DFT results

Q: What does revPBE+D3 give for Y5Sn3 (space group P6_3/mcm)?
A: The net magnetic moment is 0.00 μB per atom.

Q: What does optB86b-vdW give for CeB4 (space group P4/mbm)?
A: The net magnetic moment is 0.00 μB per atom.

Q: What does BLYP give for filled skutterudite CeRu4P12 (remark: in its own antiferromagnetic order)?
A: The net magnetic moment is 0.00 μB per atom.

Task: estimate the r2SCAN+D4 result for Magnéli phase V4O7.
Answer: net magnetic moment 0.55 μB per atom

Task: estimate the OFR2 result for spinel FeCr2S4 (space group Fd-3m).
Answer: net magnetic moment 0.29 μB per atom
Measurements on it find a saturation moment per atom of 0.214 μB (spinel).

Q: What does optB86b-vdW give for GdPt (space group Pnma)?
A: The net magnetic moment is 3.56 μB per atom.
In the lab, it shows a net moment of 3.35 μB/atom (at 4.2 K, from the spontaneous magnetisation).

Q: What does vdW-DF2 give for Ni3V2O8 (space group Cmce) (remark: in its own antiferromagnetic order)?
A: The net magnetic moment is 0.00 μB per atom.

Task: estimate the PBE0 result for linnaeite (Co3S4) (remark: in its own antiferromagnetic order).
Answer: net magnetic moment 0.00 μB per atom

Q: What does LAK give for tetragonal Mo5Si3?
A: The net magnetic moment is 0.00 μB per atom.

Task: estimate the r2SCAN0 result for rutile-type OsO2 (remark: in its own antiferromagnetic order).
Answer: net magnetic moment 0.00 μB per atom

Q: What does DFT (PBE) give for EuPd2Si2 (space group I4/mmm) (remark: in its own antiferromagnetic order)?
A: The net magnetic moment is 0.00 μB per atom.

Q: What does OFR2 give for pyrite FeS2 (space group Pa-3)?
A: The net magnetic moment is 0.00 μB per atom.

Q: What does LAK give for C15 ZrMo2 (space group Fd-3m)?
A: The net magnetic moment is 0.00 μB per atom.

Q: What does rVV10 give for chalcopyrite AgFeSe2 (remark: in its own antiferromagnetic order)?
A: The net magnetic moment is 0.00 μB per atom.

Q: What does MS2 give for HoIr (space group Pm-3m) (remark: 4f moments left out)?
A: The net magnetic moment is 0.00 μB per atom.

Task: estimate the vdW-DF2 result for BaMn2As2 (space group I4/mmm) (remark: in its own antiferromagnetic order).
Answer: net magnetic moment 0.00 μB per atom

Q: What does rVV10 give for GdN (space group Fm-3m)?
A: The net magnetic moment is 3.50 μB per atom.
As measured, GdN (Fm-3m) has a saturation moment per atom of 3.3 μB (0 K).

Task: estimate the rev-vdW-DF2 result for sphalerite-type CuF.
Answer: net magnetic moment 0.00 μB per atom

Q: What does r2SCAN+D3 give for pyrite CoS2?
A: The net magnetic moment is 0.33 μB per atom.
Measurements on it find a saturation moment per atom of 0.28 μB (bulk, printed per Co atom).

Task: estimate the PBE0 result for C14 Laves phase NbFe2.
Answer: net magnetic moment 1.59 μB per atom

Task: estimate the r2SCAN+U result for Y3Fe5O12 (space group Ia-3d).
Answer: net magnetic moment 0.25 μB per atom
Experiment gives Y3Fe5O12 (Ia-3d) a saturation moment per atom of 0.248 μB (garnet, spontaneous moment extrapolated to 0 K).

Task: estimate the PBE+U result for monoclinic WO2.
Answer: net magnetic moment 0.67 μB per atom

Q: What does vdW-DF2 give for Th2S3 (space group Pnma)?
A: The net magnetic moment is 0.00 μB per atom.

Q: What does PBE0 give for honeycomb Na2IrO3?
A: The net magnetic moment is 0.17 μB per atom.